Simulation summary

Formula; Space group; Case; Method; Remark; Result; experiment
diiron phosphide; No. 225; -; r²SCAN; -; "density of states within about 0.2 eV of the Fermi energy 0.984 states/eV per atom; mean Fermi speed 2.966 10⁵ m/s; spin polarisation in the vicinity of the Fermi level -73.42 %; largest on-site spin moment 1.372 μ_B"; Fe2P (P-62m): ordered moment 2.2 μB (for Fe, the largest, at the site with five P neighbours, by neutron diffraction)
CuAlCr4S8; F-43m; +1.5% biaxial strain in the (001) plane; CHGNet 0.3.0 (machine-learned potential); -; lowest optical phonon frequency at Γ (imaginary shown as negative) 84.58 1/cm; -
InB5N6; No. 8; -; HSE06@PBE; -; calculated bandgap 1.88 eV; -
bcc Fe; Im-3m; -; PBE; -; "density of states within about 0.2 eV of the Fermi energy 0.950 states/eV per atom; mean Fermi speed 3.912 10⁵ m/s; spin polarisation in the vicinity of the Fermi level 42.28 %; elastic tensor component C11 264.1 GPa; elastic tensor component C12 145.6 GPa; largest on-site spin moment 2.296 μ_B"; C11 233 GPa (single crystal, 293 K), C12 135.44 GPa (α, single crystal, 300 K, adiabatic), ordered moment 2.22 μB (bcc, for Fe, polarised neutron diffraction)
cesium magnesium fluoride; No. 221; +0.8% biaxial strain in the (001) plane; PBE; -; "energy relative to the unstrained structure 0.592 meV/atom; mean in-plane stress (negative in compression) 0.761 GPa"; -
GeSb2Se4; No. 119; -; r²SCAN; -; formation energy -0.14 eV per atom; -
PbSn4S5; No. 139; -; PET-OMAD-S (machine-learned potential); -; "Voigt–Reuss–Hill shear modulus 25.15 GPa; Young's modulus E in the Hill approximation 66.15 GPa; elastic tensor component C11 93.67 GPa; elastic tensor component C12 69.84 GPa; elastic tensor component C13 15.60 GPa; elastic tensor component C33 147.0 GPa"; -
Na2ZnPbO4; No. 20; -; PBEsol; -; electron effective mass 0.28 m0; -
AgCoAl; No. 107; +4.5% biaxial strain in the (001) plane; PBE; without LO-TO splitting; highest Γ-point phonon frequency 286 1/cm; -
MgSn5O6; No. 99; +2.4% biaxial strain in the (001) plane; PBE+D3; -; calculated lowest direct band-gap energy E_dir 1.554 eV; -
YLuTa2O8; No. 3; -; MACE-MPA-0 (machine-learned potential); -; lowest optical phonon frequency at Γ (imaginary shown as negative) 56.45 1/cm; -
TaSnS2Se2; -; atomically thin sheet; PET-OMat-S (machine-learned potential); -; formation energy -0.63 eV per atom; -